Calculated properties

| formula | symmetry | system | theory | remark | result | experiment |
|---|---|---|---|---|---|---|
| ZnGeN₂ | I4̄2d | (001) biaxial strain, ε = +1% | HSE | - | calculated band-gap energy 2.92 eV | unstrained ZnGeN2 (orthorhombic, Pna21): band gap 3.3 eV |
| Au₄Al₂Sn₃BiSb₂ | I4̄2m | - | DFT-LDA | - | volume per atom 23.7 Å³/atom | - |
| La₂AlSbTe₆ | Cm | - | rVV10 | - | volume per atom 36.8 Å³/atom | - |
| ScHgZnAl | F4̄3m | - | HSE | - | arithmetic mean of the Voigt and Reuss shear moduli 5.17 GPa; modulus of elasticity (Hill average) 15.17 GPa; elastic modulus C11 81.49 GPa; elastic modulus C12 80.33 GPa; elastic modulus C44 14.55 GPa; Hill-averaged Poisson ratio 0.469 | - |
| SbNO | I2₁2₁2₁ | - | r²SCAN | - | density 4.222 g/cm³; mean NN distance 1.939 Å; unit-cell edge length a 5.320 Å; b-axis length 5.840 Å; lattice constant c 7.686 Å; ⟨d⟩ from the Sb site to its 4 NNs 1.939 Å | - |
| MgCd₄S₅ | I4̄m2 | - | r²SCAN | - | harmonic mean of the directional hole effective masses 0.467 m_e | - |
| CdHg₃Te₂Se₂ | C2 | - | SOGGA | - | E_form -0.21 eV atom⁻¹ | - |
| rock-salt CaO | Fm3̄m | - | GGA-PBEsol | - | low-frequency dielectric constant 15.4 | static permittivity 11.8 (283 K, dielectric measurement at 2 MHz) |
| beta-cristobalite SiO₂ | I4̄2d | (110) biaxial strain, ε = +1.5% | GGA-PBEsol | - | lowest optical phonon frequency at Γ (imaginary shown as negative) 117.6 cm-1 | - |
| Sr3CaS2O2 | P4/mmm | - | MACE-MPA-0 (machine-learned potential) | - | elastic-constant Debye temperature T_D 388.5 K | - |
| Cu8Ge | I4/mmm | - | r²SCAN | - | unit-cell edge length a 7.653 Å; lattice constant c 3.638 Å; density 9.056 g/cm³; mean NN distance 2.533 Å; average bond length from Cu to its 12 closest atoms 2.557 Å | - |
| KAgZn₃O₄ | Cm | +2.4% biaxial strain in (010), no Poisson relaxation | HSE | - | mean NN distance 2.079 Å; minimum first-shell coordination distance d_min of Ag 2.249 Å; longest Ag–neighbour distance in the first coordination sphere 2.356 Å | - |
| BaLa₂O₄ | Fd3̄m | - | GGA-PBEsol | - | average ε_∞ 4.040; static refractive index n(0) averaged over directions 2.010; extraordinary minus ordinary refractive index 0.000 | - |
| Sr₂YLaIr | P4/mmm | - | BLYP | - | E_form -0.17 eV atom⁻¹ | - |
| MgHg₂S₃ | Immm | - | DFT-LDA | - | volume per atom 19.3 Å³/atom | - |
| Zr₂TaRu₆Zn₃ | Cmmm | - | PET-OMAD-S (machine-learned potential) | - | volume per atom 14.7 Å³/atom | - |
| Ca₆ZrSe₂S₆ | Fm3̄m | - | HSE | - | calculated band-gap energy 3.07 eV | - |
| CdLaZnIn2 | I4mm | - | SevenNet-0 (machine-learned potential) | - | E_form -0.36 eV atom⁻¹ | - |
| Sr₂SiN₂F₂ | P3̄m1 | - | DFT-LDA | - | calculated band-gap energy 1.37 eV | - |
| Ag₂GeS₃ | Cc | (010) biaxial strain, ε = +1% | r2SCAN+SOC | - | calculated minimum direct energy gap 0.841 eV | unstrained Ag2GeS3 (Cmc21): smallest direct gap 2.13 eV (powder, UV-vis diffuse reflectance) |
| ScZrSiGeAs₂ | Pmm2 | - | HSE | - | calculated band-gap energy 0.00 eV | - |
| SrPtO₃ | Cmcm | - | MVS | doubtful | harmonic mean of the directional hole effective masses 1.967 m_e | - |
| Zr₂CAs | P6₃/mmc | - | SevenNet-l3i5 (machine-learned potential) | - | volume per atom 16.5 Å³/atom | - |
| La₃AlO | Pm3̄m | - | GGA-PBEsol | - | density of states N(E) averaged over approximately E_F ± 0.2 eV 0.604 states/eV per atom; direction-averaged Drude plasma frequency 4.092 eV; direction-averaged ρλ 16.55 10⁻¹⁶ Ω m² | - |